Within MS-B86bl, NdIr2 in Fd-3m is found to have a ΔEf of -0.6 eV/atom. Measurements on it find a formation enthalpy of -202.8 kJ/mol (powder, direct synthesis calorimetry).

TaPt in Pmma was studied in HISS, where its mean atomic volume equals 16 A^3/atom.

Within vdW-DF, HgAl₂ in Fm3̄m, #225 is found to have a minimum optical phonon frequency ω_min at the Γ point (imaginary modes negative) of 186.7 cm^-1.

Within SevenNet-l3i5 (machine-learned potential), Au₂HPS₄ in P1, #1 is found to have a mean atomic volume of 29 A^3/atom.

Within LDA, ε-indium monoselenide is found to have a calculated Eg of 0.2 eV. Experimentally, it has a band gap of 1.31 eV (4 K, near-band-edge photoluminescence peak).

Within r2SCAN, Mn₃Mo in Immm, #71 (-2.4% biaxial strain parallel to (001)) (remark: doubtful) is found to have a minimum optical phonon frequency ω_min at the Γ point (imaginary modes negative) of 121.3 cm^-1.

Ca2Cd2ZnTe5 in R3m was studied in PET-OMat-S+D3(BJ) (machine-learned potential), where its mean atomic volume equals 36 A^3/atom.

Within PET-OMAD-S (machine-learned potential), BeMg₃S₂Se₂ in R3m, #160 is found to have a GH of 18.87 GPa, a VRH-averaged elastic modulus E of 50.91 GPa, an elastic modulus C11 of 85.00 GPa, an elastic modulus C12 of 40.54 GPa, an elastic modulus C13 of 36.52 GPa and an elastic modulus C33 of 110.2 GPa.

Within PBEsol, NaLi₂ScP₂ in P3̄m1, #164 is found to have a largest normal-mode wavenumber at the simulation cell's Brillouin-zone center of 494.7 cm^-1.

Na₄Ta₃NbO₁₂ in Im3̄m, #229 was studied in SevenNet-0 (machine-learned potential), where its minimum optical phonon frequency ω_min at the Γ point (imaginary modes negative) equals -110.8 cm^-1.

MgZn4Se3Te2 in R3m (+2% biaxial strain in the (0001) plane, other dimensions held) was studied in HSE06, where its calculated lowest direct bandgap equals 1.494 eV, its strain energy equals 7.537 meV atom⁻¹ and its average in-plane stress (tensile positive) equals 2.200 GPa.

Within PBEsol, TaWNb2P4 in Fmm2 (on the lattice of TaWMo2P4) is found to have an intrinsic resistivity at 300 K of 15 μΩ cm.

RuPt2Al4 in R-3m (-2% uniaxial strain along [0001]) was studied in PBEsol, where its mean atomic volume equals 15 A^3/atom.

Ta₂PtPd in Cmmm, #65 was studied in PBEsol, where its bulk modulus K equals 251 GPa.

Sn₂PtS₄Se₂ in C2/m, #12 (+0.5% biaxial strain parallel to (100)) was studied in rMS-RPBEl, where its calculated lowest direct bandgap equals 1.347 eV.

Sr₂H₃Br in P3̄m1, #164 (in the unit cell of Ba₂H₃Br) was studied in PBEsol, where its minimum optical phonon frequency ω_min at the Γ point (imaginary modes negative) equals 48.98 cm^-1, its mean clamped-ion dielectric constant equals 4.151 and its zero-frequency electronic refractive index (directional average) equals 2.037.